Experiment gives AgInSe2 (I-42d) a highest zone-centre phonon of 219 cm⁻¹ (single crystal, polarised far-infrared reflectivity at room temperature). According to PET-MAD-S 1.6 (machine-learned potential), CuAu-ordered silver indium selenide (remark: without LO-TO splitting) has a highest Γ-point phonon frequency of 207 cm⁻¹. At the HSE06 level, ZnAl3 in I4/mmm shows a density of states within about 0.2 eV of the Fermi energy of 0.324 states/eV per atom and a ⟨v_F⟩ of 16.22 10⁵ m/s. In experiments on unstrained KTaO3 (perovskite, Pm-3m), the band gap is 3.5 eV. At the SCAN level, cubic potassium tantalate (+3.6% shear strain between [001] and [110]) shows a calculated energy band gap of 2.47 eV. At the PBEsol level, Ba3Y in Cmmm shows a lowest zone-center optical phonon frequency (negative if imaginary) of 18.68 cm⁻¹.